Pt2NCl [P-4m2], -0.8% biaxial strain in the (001) plane by PET-OMat-S (machine-learned potential) (remark: without LO-TO splitting) → highest phonon wavenumber at q = 0 (without LO–TO splitting) 712 cm^-1
Al3PAsSb [P3m1] by DFT (PBE) (remark: without LO-TO splitting) → highest phonon wavenumber at q = 0 (without LO–TO splitting) 407 cm^-1
HfVO4 [P-421m] by SevenNet-l3i5 (machine-learned potential) (remark: without LO-TO splitting) → highest phonon wavenumber at q = 0 (without LO–TO splitting) 769 cm^-1
rhombohedral MgGeO3 [R32] by DFT (PBE) (remark: without LO-TO splitting) → highest phonon wavenumber at q = 0 (without LO–TO splitting) 684 cm^-1 [measured: MgGeO3 (R-3): highest zone-centre phonon = 722 cm⁻¹ (powder, Raman and infrared spectroscopy)]
Hf2ZrS3Se3 [P3m1] by PET-MAD-S 1.6+D3(BJ) (machine-learned potential) (remark: without LO-TO splitting) → highest phonon wavenumber at q = 0 (without LO–TO splitting) 314 cm^-1
2H-WS2 [P63/mmc] by r²SCAN+rVV10 (remark: without LO-TO splitting) → highest phonon wavenumber at q = 0 (without LO–TO splitting) 441 cm^-1 [measured: highest zone-centre phonon = 438.3 cm⁻¹ (powder, 300 K, infrared reflectance)]
Al2AsSb [R3m] by DFT (PBE) (remark: without LO-TO splitting) → highest phonon wavenumber at q = 0 (without LO–TO splitting) 346 cm^-1
wurtzite AlN [P63mc] by DFT (PBEsol) (remark: without LO-TO splitting) → highest phonon wavenumber at q = 0 (without LO–TO splitting) 716 cm^-1 [measured: AlN (F-43m): highest zone-centre phonon = 646 cm⁻¹ (film, infrared spectroscopic ellipsometry)]
rock-salt VC [Fm-3m], ε_biax = -1% in the (001) plane by DFT (PBEsol) (remark: without LO-TO splitting) → highest phonon wavenumber at q = 0 (without LO–TO splitting) 606 cm^-1
trigonal PtRhCs4F12 [P-3m1] by SevenNet-l3i5 (machine-learned potential) (remark: without LO-TO splitting) → highest phonon wavenumber at q = 0 (without LO–TO splitting) 550 cm^-1
CdI2, nanosheet by PBEsol+D3 (remark: without LO-TO splitting) → highest phonon wavenumber at q = 0 (without LO–TO splitting) 163 cm^-1
Sc2AlN3 [Immm] by PET-OMat-S (machine-learned potential) (remark: without LO-TO splitting) → highest phonon wavenumber at q = 0 (without LO–TO splitting) 613 cm^-1
tetragonal Ag2SrSi2 [I4/mmm] by PET-OMAD-S (machine-learned potential) (remark: without LO-TO splitting) → highest phonon wavenumber at q = 0 (without LO–TO splitting) 410 cm^-1
Pb2HfRuO6 [Fm-3m] by MACE-MPA-0 (machine-learned potential) (remark: without LO-TO splitting) → highest phonon wavenumber at q = 0 (without LO–TO splitting) 756 cm^-1
tetragonal NbZrCN [P4/mmm], under uniaxial strain of -1% in the [001] direction by DFT (PBEsol) (remark: without LO-TO splitting) → highest phonon wavenumber at q = 0 (without LO–TO splitting) 590 cm^-1
orthorhombic Mo2HfN3 [Immm] by SevenNet-0 (machine-learned potential) (remark: without LO-TO splitting) → highest phonon wavenumber at q = 0 (without LO–TO splitting) 542 cm^-1
α-MoB2 [P6/mmm], ε_biax = -2% in the (0001) plane by BLYP (remark: without LO-TO splitting) → highest phonon wavenumber at q = 0 (without LO–TO splitting) 865 cm^-1
trigonal SiGe [P-3m1], ε_biax = +1.6% in the (11-20) plane by Tersoff (force field) (remark: without LO-TO splitting) → highest phonon wavenumber at q = 0 (without LO–TO splitting) 496 cm^-1 [measured: Si0.5Ge0.5 (diamond-type random alloy, Fd-3m): highest zone-centre phonon = 490 cm⁻¹ (film, 300 K, Raman scattering)]
wurtzite InN [P63mc], ε_biax = -0.75% in the (0001) plane by DFT (PBEsol) (remark: without LO-TO splitting) → highest phonon wavenumber at q = 0 (without LO–TO splitting) 568 cm^-1 [measured: InN (F-43m): highest zone-centre phonon = 457 cm⁻¹ (film, Raman scattering)]
orthorhombic ScRbOSe [Pmm2] by MACE-MPA-0 (machine-learned potential) (remark: doubtful: it relaxed to a cell whose proportions differ from the given one's by over 8%; without LO-TO splitting) → highest phonon wavenumber at q = 0 (without LO–TO splitting) 391 cm^-1
rhombohedral PtTiSi4 [R-3m] by PET-OMat-S (machine-learned potential) (remark: without LO-TO splitting) → highest phonon wavenumber at q = 0 (without LO–TO splitting) 362 cm^-1
orthorhombic Ru2LaKO6 [Amm2] by MACE-MPA-0 (machine-learned potential) (remark: without LO-TO splitting) → highest phonon wavenumber at q = 0 (without LO–TO splitting) 580 cm^-1
tetragonal ZnMgTe2 [P-4m2] by DFT-LDA (remark: doubtful; without LO-TO splitting) → highest phonon wavenumber at q = 0 (without LO–TO splitting) 299 cm^-1
monoclinic SnAl2Zn3O8 [Cm] by MACE-MPA-0 (machine-learned potential) (remark: without LO-TO splitting) → highest phonon wavenumber at q = 0 (without LO–TO splitting) 647 cm^-1
SrMg [Pm-3m] by DFT (PBEsol) (remark: without LO-TO splitting) → highest phonon wavenumber at q = 0 (without LO–TO splitting) 171 cm^-1
rhombohedral ZnGeN2 [R3m] by DFT (PBEsol) (remark: without LO-TO splitting) → highest phonon wavenumber at q = 0 (without LO–TO splitting) 782 cm^-1 [measured: ZnGeN2 (Pna21): highest zone-centre phonon = 785.9 cm⁻¹ (single crystal, polarized micro-Raman)]
HfTaN [Pm] by PET-OMat-S (machine-learned potential) (remark: without LO-TO splitting) → highest phonon wavenumber at q = 0 (without LO–TO splitting) 565 cm^-1
cubic RuMoV2 [Fm-3m], pressurized to 6 GPa by DFT (PBEsol) (remark: without LO-TO splitting) → highest phonon wavenumber at q = 0 (without LO–TO splitting) 260 cm^-1
tetragonal GaScCdC2 [P-4m2], constrained to the MgScGaC2 lattice by SevenNet-0 (machine-learned potential) (remark: without LO-TO splitting) → highest phonon wavenumber at q = 0 (without LO–TO splitting) 541 cm^-1
α-KHF2 [I4/mcm] by DFT (PBEsol) (remark: doubtful; without LO-TO splitting) → highest phonon wavenumber at q = 0 (without LO–TO splitting) 1641 cm^-1 [measured: highest zone-centre phonon = 1450 cm⁻¹ (infrared absorption between 90 and 293 K)]
rhombohedral ScKO2 [R-3m], +1.6% (0001) biaxial strain, out-of-plane dimension fixed by MACE-MPA-0 (machine-learned potential) (remark: without LO-TO splitting) → highest phonon wavenumber at q = 0 (without LO–TO splitting) 485 cm^-1
orthorhombic PdAg2O2 [Immm], pressurized to 4 GPa by DFT (PBE) (remark: without LO-TO splitting) → highest phonon wavenumber at q = 0 (without LO–TO splitting) 458 cm^-1